Calculated properties

Formula	Space group	Functional	Result	expt.
antiperovskite Lu3InN	-	DFT-r2SCAN	intraband plasma energy at the r2SCAN level 3.38 eV; r2SCAN resistivity of a square wire of width 8 nm at 300 K 51.9 micro-ohm cm; ρph(77 K) from Ziman's formula with r2SCAN 3.73 micro-ohm cm; phonon-limited (1/ρ)(dρ/dT) at T = 300 K from r2SCAN 0.38 % per K; electron mean free time in the Drude model at 300 K 18.7 fs; resistivity anisotropy ρ_max/ρ_min (r2SCAN) 1	-
LaPd2Al3	P6/mmm	DFT-r2SCAN	intraband plasma energy at the r2SCAN level 5.57 eV; r2SCAN resistivity of a square wire of width 8 nm at 300 K 26.7 micro-ohm cm; ρph(77 K) from Ziman's formula with r2SCAN 2.52 micro-ohm cm; phonon-limited (1/ρ)(dρ/dT) at T = 300 K from r2SCAN 0.36 % per K; Drude relaxation time at 300 K (r2SCAN) 10.1 fs; maximum-to-minimum directional resistivity ratio 1.13	-
Li3Pd	Fm-3m	DFT-r2SCAN	intraband plasma energy at the r2SCAN level 5.83 eV; r2SCAN resistivity of a square wire of width 8 nm at 300 K 27.1 micro-ohm cm; ρph(77 K) from Ziman's formula with r2SCAN 1.69 micro-ohm cm; phonon-limited (1/ρ)(dρ/dT) at T = 300 K from r2SCAN 0.38 % per K; electron mean free time in the Drude model at 300 K 13.4 fs; resistivity anisotropy ρ_max/ρ_min (r2SCAN) 1	-
Pd5InSi	P4/mmm	DFT-r2SCAN	intraband plasma energy at the r2SCAN level 5.26 eV; r2SCAN resistivity of a square wire of width 8 nm at 300 K 20.4 micro-ohm cm; ρph(77 K) from Ziman's formula with r2SCAN 1.37 micro-ohm cm; phonon-limited (1/ρ)(dρ/dT) at T = 300 K from r2SCAN 0.36 % per K; Drude relaxation time at 300 K (r2SCAN) 23.0 fs; maximum-to-minimum directional resistivity ratio 1.06	-
LiPtH2	P4/mmm	DFT-r2SCAN	intraband plasma energy at the r2SCAN level 7.99 eV; r2SCAN resistivity of a square wire of width 8 nm at 300 K 7.1 micro-ohm cm; ρph(77 K) from Ziman's formula with r2SCAN 0.25 micro-ohm cm; phonon-limited (1/ρ)(dρ/dT) at T = 300 K from r2SCAN 0.56 % per K; Drude relaxation time at 300 K (r2SCAN) 19.2 fs; resistivity anisotropy ρ_max/ρ_min (r2SCAN) 2.66	-
InBi	P4/nmm	DFT-r2SCAN	intraband plasma energy at the r2SCAN level 3.28 eV; r2SCAN resistivity of a square wire of width 8 nm at 300 K 65.8 micro-ohm cm; ρph(77 K) from Ziman's formula with r2SCAN 11.15 micro-ohm cm; phonon-limited (1/ρ)(dρ/dT) at T = 300 K from r2SCAN 0.34 % per K; Drude relaxation time at 300 K (r2SCAN) 9.5 fs; maximum-to-minimum directional resistivity ratio 1.85	-
CaAl4	I4/mmm	DFT-r2SCAN	intraband plasma energy at the r2SCAN level 4.66 eV; r2SCAN resistivity of a square wire of width 8 nm at 300 K 35.2 micro-ohm cm; ρph(77 K) from Ziman's formula with r2SCAN 3.89 micro-ohm cm; phonon-limited (1/ρ)(dρ/dT) at T = 300 K from r2SCAN 0.365 % per K; Drude relaxation time at 300 K (r2SCAN) 9.7 fs; resistivity anisotropy ρ_max/ρ_min (r2SCAN) 2.6	-
Mg6CdIn	P-6m2	DFT-r2SCAN	intraband plasma energy at the r2SCAN level 5.92 eV; r2SCAN resistivity of a square wire of width 8 nm at 300 K 22.8 micro-ohm cm; ρph(77 K) from Ziman's formula with r2SCAN 1.54 micro-ohm cm; phonon-limited (1/ρ)(dρ/dT) at T = 300 K from r2SCAN 0.36 % per K; Drude relaxation time at 300 K (r2SCAN) 15.3 fs; maximum-to-minimum directional resistivity ratio 1.20	-
SrPd2Ag3	Amm2	DFT-r2SCAN	intraband plasma energy at the r2SCAN level 5.00 eV; r2SCAN resistivity of a square wire of width 8 nm at 300 K 21.4 micro-ohm cm; ρph(77 K) from Ziman's formula with r2SCAN 1.45 micro-ohm cm; phonon-limited (1/ρ)(dρ/dT) at T = 300 K from r2SCAN 0.34 % per K; electron mean free time in the Drude model at 300 K 28.0 fs; resistivity anisotropy ρ_max/ρ_min (r2SCAN) 1.44	-
BiThTe	P4/nmm	DFT-r2SCAN	intraband plasma energy at the r2SCAN level 4.24 eV; r2SCAN resistivity of a square wire of width 8 nm at 300 K 36.7 micro-ohm cm; ρph(77 K) from Ziman's formula with r2SCAN 5.01 micro-ohm cm; phonon-limited (1/ρ)(dρ/dT) at T = 300 K from r2SCAN 0.34 % per K; Drude relaxation time at 300 K (r2SCAN) 11.8 fs; maximum-to-minimum directional resistivity ratio 16.57	-
Y4PSe3	I4/mmm	DFT-r2SCAN	intraband plasma energy at the r2SCAN level 5.01 eV; r2SCAN resistivity of a square wire of width 8 nm at 300 K 28.3 micro-ohm cm; ρph(77 K) from Ziman's formula with r2SCAN 3.89 micro-ohm cm; phonon-limited (1/ρ)(dρ/dT) at T = 300 K from r2SCAN 0.36 % per K; Drude relaxation time at 300 K (r2SCAN) 8.5 fs; resistivity anisotropy ρ_max/ρ_min (r2SCAN) 2.36	-
LiPtSb	F-43m	DFT-r2SCAN	intraband plasma energy at the r2SCAN level 7.18 eV; r2SCAN resistivity of a square wire of width 8 nm at 300 K 23.3 micro-ohm cm; ρph(77 K) from Ziman's formula with r2SCAN 2.42 micro-ohm cm; phonon-limited (1/ρ)(dρ/dT) at T = 300 K from r2SCAN 0.354 % per K; Drude relaxation time at 300 K (r2SCAN) 7.7 fs; resistivity anisotropy ρ_max/ρ_min (r2SCAN) 1	-
rock-salt ScSb	Fm-3m	DFT-r2SCAN	intraband plasma energy at the r2SCAN level 2.63 eV; r2SCAN resistivity of a square wire of width 8 nm at 300 K 62.7 micro-ohm cm; ρph(77 K) from Ziman's formula with r2SCAN 2.23 micro-ohm cm; phonon-limited (1/ρ)(dρ/dT) at T = 300 K from r2SCAN 0.37 % per K; Drude relaxation time at 300 K (r2SCAN) 42.0 fs; resistivity anisotropy ρ_max/ρ_min (r2SCAN) 1	-
ReO3	P6_322	DFT-r2SCAN	intraband plasma energy at the r2SCAN level 3.36 eV; r2SCAN resistivity of a square wire of width 8 nm at 300 K 41.0 micro-ohm cm; ρph(77 K) from Ziman's formula with r2SCAN 1.34 micro-ohm cm; phonon-limited (1/ρ)(dρ/dT) at T = 300 K from r2SCAN 0.51 % per K; electron mean free time in the Drude model at 300 K 24.6 fs; resistivity anisotropy ρ_max/ρ_min (r2SCAN) 1.27	ReO3 (Pm-3m): plasma energy 5.5 eV
CaNiPN	P4/nmm	DFT-r2SCAN	intraband plasma energy at the r2SCAN level 3.64 eV; r2SCAN resistivity of a square wire of width 8 nm at 300 K 32.9 micro-ohm cm; ρph(77 K) from Ziman's formula with r2SCAN 3.09 micro-ohm cm; phonon-limited (1/ρ)(dρ/dT) at T = 300 K from r2SCAN 0.40 % per K; Drude relaxation time at 300 K (r2SCAN) 12.6 fs; resistivity anisotropy ρ_max/ρ_min (r2SCAN) 5.16	-
L12 LaPd3	-	DFT-r2SCAN	intraband plasma energy at the r2SCAN level 4.61 eV; r2SCAN resistivity of a square wire of width 8 nm at 300 K 17.8 micro-ohm cm; ρph(77 K) from Ziman's formula with r2SCAN 1.54 micro-ohm cm; phonon-limited (1/ρ)(dρ/dT) at T = 300 K from r2SCAN 0.35 % per K; electron mean free time in the Drude model at 300 K 29.5 fs; resistivity anisotropy ρ_max/ρ_min (r2SCAN) 1	-
antiperovskite La3SnN	-	DFT-r2SCAN	intraband plasma energy at the r2SCAN level 4.13 eV; r2SCAN resistivity of a square wire of width 8 nm at 300 K 56.7 micro-ohm cm; ρph(77 K) from Ziman's formula with r2SCAN 8.49 micro-ohm cm; phonon-limited (1/ρ)(dρ/dT) at T = 300 K from r2SCAN 0.36 % per K; Drude relaxation time at 300 K (r2SCAN) 6.5 fs; resistivity anisotropy ρ_max/ρ_min (r2SCAN) 1	-
Li2OsSi	F-43m	DFT-r2SCAN	intraband plasma energy at the r2SCAN level 6.22 eV; r2SCAN resistivity of a square wire of width 8 nm at 300 K 24.6 micro-ohm cm; ρph(77 K) from Ziman's formula with r2SCAN 1.60 micro-ohm cm; temperature coefficient of the phonon-limited resistivity at 300 K 0.387 % per K; Drude relaxation time at 300 K (r2SCAN) 12.2 fs; resistivity anisotropy ρ_max/ρ_min (r2SCAN) 1	-
PtHg4	Im-3m	DFT-r2SCAN	intraband plasma energy at the r2SCAN level 3.32 eV; ρph(77 K) from Ziman's formula with r2SCAN 4.79 micro-ohm cm; phonon-limited (1/ρ)(dρ/dT) at T = 300 K from r2SCAN 0.339 % per K; Drude relaxation time at 300 K (r2SCAN) 21.5 fs; resistivity anisotropy ρ_max/ρ_min (r2SCAN) 1; phonon-limited resistivity at 300 K along the most conductive direction (r2SCAN) 20.66 micro-ohm cm	-
TiP	P6_3/mmc	DFT-r2SCAN	intraband plasma energy at the r2SCAN level 2.86 eV; r2SCAN resistivity of a square wire of width 8 nm at 300 K 43.7 micro-ohm cm; ρph(77 K) from Ziman's formula with r2SCAN 2.12 micro-ohm cm; phonon-limited (1/ρ)(dρ/dT) at T = 300 K from r2SCAN 0.41 % per K; Drude relaxation time at 300 K (r2SCAN) 21.6 fs; maximum-to-minimum directional resistivity ratio 1.44	-
NbTc2Ge	Cmcm	DFT-r2SCAN	intraband plasma energy at the r2SCAN level 3.07 eV; r2SCAN resistivity of a square wire of width 8 nm at 300 K 36.4 micro-ohm cm; ρph(77 K) from Ziman's formula with r2SCAN 5.59 micro-ohm cm; phonon-limited (1/ρ)(dρ/dT) at T = 300 K from r2SCAN 0.37 % per K; Drude relaxation time at 300 K (r2SCAN) 12.3 fs; resistivity anisotropy ρ_max/ρ_min (r2SCAN) 3.73	-
BaAl2Si2	I4/mmm	DFT-r2SCAN	intraband plasma energy at the r2SCAN level 2.93 eV; r2SCAN resistivity of a square wire of width 8 nm at 300 K 69.1 micro-ohm cm; ρph(77 K) from Ziman's formula with r2SCAN 5.08 micro-ohm cm; temperature coefficient of the phonon-limited resistivity at 300 K 0.38 % per K; Drude relaxation time at 300 K (r2SCAN) 16.6 fs; resistivity anisotropy ρ_max/ρ_min (r2SCAN) 1.25	-
MnP-type PdSi	-	DFT-r2SCAN	intraband plasma energy at the r2SCAN level 5.47 eV; r2SCAN resistivity of a square wire of width 8 nm at 300 K 20.5 micro-ohm cm; phonon contribution to the electrical resistivity at 77 K (Ziman formula) 2.37 micro-ohm cm; phonon-limited (1/ρ)(dρ/dT) at T = 300 K from r2SCAN 0.367 % per K; Drude relaxation time at 300 K (r2SCAN) 10.9 fs; resistivity anisotropy ρ_max/ρ_min (r2SCAN) 1.39	-
C15 CaPt2	-	DFT-r2SCAN	intraband plasma energy at the r2SCAN level 4.92 eV; r2SCAN resistivity of a square wire of width 8 nm at 300 K 40.6 micro-ohm cm; ρph(77 K) from Ziman's formula with r2SCAN 5.05 micro-ohm cm; phonon-limited (1/ρ)(dρ/dT) at T = 300 K from r2SCAN 0.35 % per K; Drude relaxation time at 300 K (r2SCAN) 8.1 fs; resistivity anisotropy ρ_max/ρ_min (r2SCAN) 1	-
Li2PtGa	F-43m	DFT-r2SCAN	intraband plasma energy at the r2SCAN level 7.56 eV; r2SCAN resistivity of a square wire of width 8 nm at 300 K 21.4 micro-ohm cm; ρph(77 K) from Ziman's formula with r2SCAN 1.49 micro-ohm cm; phonon-limited (1/ρ)(dρ/dT) at T = 300 K from r2SCAN 0.37 % per K; electron mean free time in the Drude model at 300 K 9.8 fs; resistivity anisotropy ρ_max/ρ_min (r2SCAN) 1	-
BaRuP	P4/nmm	DFT-r2SCAN	intraband plasma energy at the r2SCAN level 2.41 eV; r2SCAN resistivity of a square wire of width 8 nm at 300 K 67.2 micro-ohm cm; ρph(77 K) from Ziman's formula with r2SCAN 7.86 micro-ohm cm; phonon-limited (1/ρ)(dρ/dT) at T = 300 K from r2SCAN 0.37 % per K; Drude relaxation time at 300 K (r2SCAN) 17.9 fs; maximum-to-minimum directional resistivity ratio 1.85	-
TaH	Cccm	DFT-r2SCAN	intraband plasma energy at the r2SCAN level 5.85 eV; r2SCAN resistivity of a square wire of width 8 nm at 300 K 20.8 micro-ohm cm; ρph(77 K) from Ziman's formula with r2SCAN 1.45 micro-ohm cm; temperature coefficient of the phonon-limited resistivity at 300 K 0.37 % per K; Drude relaxation time at 300 K (r2SCAN) 16.4 fs; resistivity anisotropy ρ_max/ρ_min (r2SCAN) 1.36	-
LaNiPO	P4/nmm	DFT-r2SCAN	intraband plasma energy at the r2SCAN level 4.00 eV; r2SCAN resistivity of a square wire of width 8 nm at 300 K 51.4 micro-ohm cm; ρph(77 K) from Ziman's formula with r2SCAN 12.09 micro-ohm cm; phonon-limited (1/ρ)(dρ/dT) at T = 300 K from r2SCAN 0.35 % per K; Drude relaxation time at 300 K (r2SCAN) 5.2 fs; maximum-to-minimum directional resistivity ratio 165.91	-
D022 HfAl3	-	DFT-r2SCAN	intraband plasma energy at the r2SCAN level 5.01 eV; r2SCAN resistivity of a square wire of width 8 nm at 300 K 27.4 micro-ohm cm; phonon contribution to the electrical resistivity at 77 K (Ziman formula) 1.05 micro-ohm cm; phonon-limited (1/ρ)(dρ/dT) at T = 300 K from r2SCAN 0.393 % per K; Drude relaxation time at 300 K (r2SCAN) 20.6 fs; resistivity anisotropy ρ_max/ρ_min (r2SCAN) 1.09	-
BaPtP	P213	DFT-r2SCAN	intraband plasma energy at the r2SCAN level 1.66 eV; r2SCAN resistivity of a square wire of width 8 nm at 300 K 201.2 micro-ohm cm; ρph(77 K) from Ziman's formula with r2SCAN 21.18 micro-ohm cm; temperature coefficient of the phonon-limited resistivity at 300 K 0.37 % per K; Drude relaxation time at 300 K (r2SCAN) 13.0 fs; resistivity anisotropy ρ_max/ρ_min (r2SCAN) 1	-
tetragonal SnP	-	DFT-r2SCAN	intraband plasma energy at the r2SCAN level 7.39 eV; r2SCAN resistivity of a square wire of width 8 nm at 300 K 17.1 micro-ohm cm; ρph(77 K) from Ziman's formula with r2SCAN 1.10 micro-ohm cm; phonon-limited (1/ρ)(dρ/dT) at T = 300 K from r2SCAN 0.38 % per K; Drude relaxation time at 300 K (r2SCAN) 10.4 fs; maximum-to-minimum directional resistivity ratio 8.00	-
fluorite-type YH2	-	DFT-r2SCAN	intraband plasma energy at the r2SCAN level 4.75 eV; r2SCAN resistivity of a square wire of width 8 nm at 300 K 26.8 micro-ohm cm; ρph(77 K) from Ziman's formula with r2SCAN 2.08 micro-ohm cm; phonon-limited (1/ρ)(dρ/dT) at T = 300 K from r2SCAN 0.41 % per K; electron mean free time in the Drude model at 300 K 13.6 fs; resistivity anisotropy ρ_max/ρ_min (r2SCAN) 1	YH2 (Fm-3m): plasma energy 4.45 eV (film, ellipsometry)